Computed values

Formula & Space group & System & Functional & Remark & Result & measured \\
\hline
B2 nickel monoaluminide & - & - & DFT-PBE & - & calculated band gap 0.00 eV & band gap = 0 eV (CsCl structure, metallic, no gap) \\
monoclinic Ga$_2$AlPAs$_2$ & Pm & neutral As on the P site (next to 3 Al and 1 Ga), 24-atom cell, from the pure elements & SevenNet-l3i5 (machine-learned potential) & - & formation enthalpy 0.26 eV & - \\
zincblende cadmium monoxide(110) slab & - & 14.6 Å film & DFT-HSE06 & - & conduction band minimum below the vacuum level 5.19 eV & - \\
orthorhombic GaAl$_5$As$_5$P & Pmm2 & - & GFN1-xTB (tight binding) & - & V/N 21.9 Å^3/atom & - \\
Hf3CN2 & P2/m & S substituting for N (site 2 of 3), 1 in 8 & DFT-PBEsol & - & substitution energy 2.69 eV & - \\
rhombohedral ZnSnPAs & R3m & neutral Zn on the Sn site, 28-atom cell & DFT-PBE & - & average outward relaxation of the first-neighbor shell around the defect -0.142 Å; maximum atomic displacement in the host lattice 0.223 Å & - \\
cubic elemental iron & Fm$\bar{3}$m & - & DFT-PBE & doubtful & V/N 10.3 Å^3/atom & volume = 11.58 Å³/atom (diffraction) \\
trigonal ordered Ta$_{0.5}$Nb$_{0.5}$N & P3m1 & Mo substitutional on Ta (site 3 of 3), 11.1% Mo & DFT-PBEsol & - & density of states within about 0.4 eV of the Fermi energy 0.185 states/eV per atom & - \\
rhombohedral ordered GaAl$_{0.5}$In$_{0.5}$O$_3$ & R3 & Cd substitutional on Ga (site 2 of 2), 1 in 8 & DFT-r2SCAN & - & M$_{tot}$ per cell 1 μ_B; maximum local spin moment 0.096 μ_B & - \\
trigonal TiMoS$_2$Se$_2$ & P3m1 & P substitutional on Se (next to 3 Ti), 1 in 8 & DFT (LDA) & - & density of states within about 0.4 eV of the Fermi energy 0.319 states/eV per atom & - \\
TiTaC2 & P4/mmm & (110) surface, 13.3 Å film & DFT (LDA) & - & density of states within about 0.2 eV of the Fermi energy 0.314 states/eV per atom & - \\
rhombohedral PbCdTe$_2$ & R3m & atomically thin sheet, 1 layer & PBE0@PBE & doubtful & E$_{vac}$ − E$_{VBM}$ 6.37 eV & - \\
hexagonal TiMoS$_4$ & P$\bar{6}$m2 & Cl substitutional on S (next to 3 Mo), 1 in 16 & DFT (LDA) & doubtful: it includes the strain energy of another functional's geometry & substitution energy 0.44 eV & - \\
trigonal Sc$_3$In$_2$Ga$_3$BAl$_3$N$_{12}$ & P3 & - & DFT-r2SCAN & - & E$_f$ -1.02 eV atom⁻¹ & - \\
orthorhombic ditantalum pentoxide & Cmmm & N substitutional on O (site 3 of 3), under +1.5% of biaxial strain in the (001) plane, 1 in 20 & DFT-r2SCAN & - & calculated maximum gap around the Fermi energy 1.921 eV; calculated energy of the lowest unoccupied state relative to the highest occupied state 1.921 eV & undoped Ta2O5 (phase not stated): band gap = 3.85 eV (crystalline) \\
trigonal ordered Cd$_{0.5}$Zn$_{0.5}$Se(11$\bar{2}$0) slab & P3m1 & 6.2 Å film & DFT-PBEsol & - & conduction band minimum below the vacuum level 3.91 eV & - \\
orthorhombic ordered MoS$_{0.5}$Se$_{1.5}$ & Imm2 & neutral Mo vacancy (next to 4 S and 2 Se), 24-atom cell, from the pure elements & rev-vdW-DF2 & - & formation enthalpy 6.01 eV & - \\
rhombohedral ordered MoS$_{1.5}$Se$_{0.5}$ & R3m & Ga substitutional on Mo (next to 6 S), 1 in 8 & MACE-MPA-0 (machine-learned potential) & doubtful: it includes the strain energy of another functional's geometry & substitution energy 3.18 eV & - \\
tetragonal Fe$_4$CoPt$_5$(110) slab & P4/mmm & 3.8 Å film & DFT-PBEsol & - & average nearest-neighbor distance 2.531 Å; distance between the top and bottom atomic planes of the slab 1.882 Å; shortest interatomic distance 2.331 Å & - \\
Al$_4$C$_2$Si & - & (11$\bar{2}$0)-oriented slab, about 7 Å thick (on the ordered crystal's own axes) & PBE+D3(BJ) & - & conduction band minimum below the vacuum level 3.85 eV & - \\
monoclinic ordered Sb$_2$S$_{1.5}$Te$_{1.5}$ & P2$_1$/m & - & MACE-MPA-0+D3(BJ) (machine-learned potential) & - & bulk modulus B$_0$ 24 GPa & - \\
monoclinic In$_2$AlPAs$_2$(010) slab & Cm & 8.3 Å film & LAK & - & conduction band minimum below the vacuum level 3.81 eV & - \\
t-hafnium(IV) oxide(100) slab & - & 7.2 Å film & DFT-PBE & - & conduction band minimum below the vacuum level 2.09 eV & HfO2 (phase not stated): electron affinity = 2.7 eV \\
monoclinic ordered Mg$_{0.5}$Zn$_{0.5}$O & Cm & - & DFT-HSE06 & - & calculated maximum gap around the Fermi energy 3.775 eV; calculated energy of the lowest unoccupied state relative to the highest occupied state 3.775 eV & Mg0.5Zn0.5O (alloy): band gap = 4.5 eV (film) \\